DFT results

PET-MAD-S 1.6 (machine-learned potential) gives rhombohedral InGaSe₃ (#155) an average volume per atom of 23.6 Å³ per atom.

r2SCAN gives ScAlO3 (I4/mcm) an effective mass of electrons of 1.19 m₀.

PBE gives Ti2CN (R-3m) (-2% biaxial strain in the (0001) plane) an average volume per atom of 9.6 Å³ per atom.

PBEsol predicts that γ-WO₃ (-1% strain applied along the [010] axis) has an average volume per atom of 13.6 Å³ per atom. When unstrained WO3 (P21/c) is measured, the volume is 13.24 Å³/atom (diffraction).

PBE gives PrPdInO4 (I4mm) a magnetic moment of 0.25 μB/atom.

PBEsol gives InN ((101̄0) plane strained biaxially by +1.5%, remaining dimensions unchanged) a lowest q = 0 optical phonon frequency ν_opt (minus sign if imaginary) of 84.32 cm⁻¹.

SevenNet-l3i5 (machine-learned potential) gives rhombohedral LaRuFe₂O₆ (#146) a lowest q = 0 optical phonon frequency ν_opt (minus sign if imaginary) of 99.73 cm⁻¹.

PBEsol predicts that rhombohedral ordered Ba₀.₂₅Sr₀.₇₅F₂ (#166) (remark: doubtful) has a hole conductivity effective mass (directional harmonic mean) of 2.857 m₀.

PBEsol gives a sheet of CdBi2S4 an IP of 6.19 eV.

PBE gives tetragonal Nb₃IrCo₄B₂ (#127) an E_f of -0.29 eV per atom.

PET-MAD-S 1.6 (machine-learned potential) predicts that cubic K3Sb (Fm-3m) (on the lattice of K3Bi) (remark: without LO-TO splitting) has a highest-frequency Γ mode without LO–TO splitting of 112 cm⁻¹.

PBE gives tetragonal BaPbTiSnO₆ (#131) a calculated energy gap of 2.69 eV.

PBE+U predicts that Na3Mn2TaO6 (Fddd) has a lattice constant a of 6.545 Å, a cell length b of 9.186 Å and a lattice parameter c of 19.08 Å.

LAK predicts that tetragonal Ca₂HgH₆ (#139) (remark: doubtful: it includes the strain energy of another functional's geometry) has an E_f of -0.13 eV per atom.

PBEsol predicts that La2CoO4 (I4/mmm) (+1% biaxial strain in the (001) plane) has a calculated energy gap of 0.00 eV.

PBE predicts that Fe4Ni2Ge5 (C2/m) has an E_f of -0.14 eV per atom.

PET-MAD-S 1.6 (machine-learned potential) predicts that HfSiC2 (P63mc) has a lowest q = 0 optical phonon frequency ν_opt (minus sign if imaginary) of 52.09 cm⁻¹.

PBEsol predicts that B1 MgSe has an E_f of -1.27 eV per atom. In the lab, it shows a formation enthalpy of -293 kJ/mol (powder, tabulated experimental enthalpy).

revPBE predicts that SrLa2Cu2O6 (I4/mmm) (-2% uniaxial strain along [100]) has a density of electronic states g(E) within roughly 0.4 eV on either side of the Fermi level of 0.164 states/eV per atom.

CHGNet 0.3.0 (machine-learned potential) gives hexagonal MnS (#194) (remark: not the ground state; without LO-TO splitting) a highest-frequency Γ mode without LO–TO splitting of 179 cm⁻¹. As measured, MnS (rock salt, Fm-3m) has a highest zone-centre phonon of 185 cm⁻¹ (infrared reflectance).

LAK predicts that perovskite KBiO₃ has a density of electronic states g(E) within roughly 0.2 eV on either side of the Fermi level of 0.330 states/eV per atom.

vdW-DF2 predicts that rocksalt LaSb (#225) ((001) plane strained biaxially by +2%, remaining dimensions unchanged) has a lowest q = 0 optical phonon frequency ν_opt (minus sign if imaginary) of 92.37 cm⁻¹.

GW (G0W0@PBE) predicts that cubic Mg₂Ge (#225) (with the lattice vectors of Mg₂Sn) has a calculated energy gap of 0.49 eV. Experiment gives unstrained Mg2Ge (Fm-3m) a band gap of 0.57 eV (optical indirect gap).

rev-vdW-DF2 gives WNbP2Br2 (P-6m2) (-1.6% biaxial strain in the (0001) plane) a density of electronic states g(E) within roughly 0.2 eV on either side of the Fermi level of 0.714 states/eV per atom, a strain energy per atom of 5.414 meV per atom and an average in-plane stress (σxx + σyy)/2 (tensile > 0) of -2.714 GPa.

PBE predicts that cubic VRhCd₂ (#225) (remark: doubtful) has a density of electronic states g(E) within roughly 0.2 eV on either side of the Fermi level of 1.410 states/eV per atom, an average Fermi velocity of 1.247 10⁵ m/s, an elastic constant C11 of 125.2 GPa, an elastic constant C12 of 128.2 GPa and an elastic constant C44 of 99.29 GPa.

GFN1-xTB (tight binding) predicts that orthorhombic ordered Mo₀.₇₅W₀.₂₅S₂ (#25) ((010)-plane biaxial strain: -1.6%) (remark: doubtful: it relaxed to a cell whose proportions differ from the given one's by over 8%) has an effective mass of electrons of 0.93 m₀.

HSE06@PBE predicts that triclinic Na₄SnO₄ (#2) (-4.5% strain applied along the [001] axis) has a calculated energy gap of 3.77 eV.

revPBE gives monoclinic ordered Si₀.₅Ge₀.₅S₂ (#4) a hole conductivity effective mass (directional harmonic mean) of 1.633 m₀.

AM05 gives BaB6 (Pm-3m) an average volume per atom of 10.9 Å³ per atom. When it is measured, the volume is 11.11 Å³/atom (diffraction).

PBE predicts that orthorhombic In₇PAs₃Sb₃ (#44) ((001)-plane biaxial strain: -1%) has a d_max from As to its first coordination shell of 2.699 Å and an εzz (z normal to the (001) plane) of 1.084 %.

PET-OMat-S (machine-learned potential) gives zincblende WN an E_f of 0.09 eV per atom. Experiment gives WN (phase not stated) a formation enthalpy of -24 kJ/mol, or -0.124 eV/atom.

PBEsol predicts that orthorhombic SrZrO₃ (#62) (-2% strain applied along the [010] axis) has a strain energy per atom of 4.303 meV per atom and a uniaxial normal stress (compression negative) of -5.042 GPa.